According to DFT (r2SCAN), TlCdI3 [Cc] has a volume of 42 Å³/atom.
At the DFT (r2SCAN) level, Re8Cu3Al8 [I4/mmm] (no spin) shows a volume of 14 Å³/atom.
According to DFT (r2SCAN), the Ti-Ir-Al compound Ti2Ir2Al [I4/mmm] has a volume of 14 Å³/atom.
At the DFT (r2SCAN) level, Sr2TiGeO6 [Fm-3m] shows a volume of 11 Å³/atom.
At the DFT (r2SCAN) level, antiperovskite Lu3InN [Pm-3m] shows a volume of 20 Å³/atom. As measured, Lu3InN (Pm-3m) has a volume of 20.39 Å³/atom (diffraction).
According to DFT (r2SCAN), Tl4MoO5 [P21] has a volume of 24 Å³/atom.
According to DFT (r2SCAN), ScNbN2 [R3m] has a volume of 11 Å³/atom.
According to DFT (r2SCAN), YZnSi [P-6m2] has a volume of 20 Å³/atom.
At the r2SCAN+rVV10 level, the sodium zinc arsenide NaZnAs [P63/mmc] shows a volume of 21 Å³/atom.
At the optB86b-vdW level, PbBiO2F [P4/nmm] shows a volume of 17 Å³/atom.
At the DFT (r2SCAN) level, the barium ruthenium phosphide BaRuP [P4/nmm] shows a volume of 27 Å³/atom.
At the DFT (r2SCAN) level, the lithium molybdenum fluoride LiMoF5 [P4/n] shows a volume of 14 Å³/atom.
At the DFT (r2SCAN) level, Ni5CuGa2Al2 [R-3m] shows a volume of 12 Å³/atom.
According to r2SCAN+rVV10, the Eu-Mg-Bi compound EuMg2Bi2 [P-3m1] has a volume of 31 Å³/atom. As measured, it has a volume of 30.90 Å³/atom (173 K, diffraction).
According to DFT (r2SCAN), LiBiPoI2 [R3m] has a volume of 38 Å³/atom.
According to DFT (r2SCAN), Ca2BN2(N3) [R-3m] has a volume of 15 Å³/atom.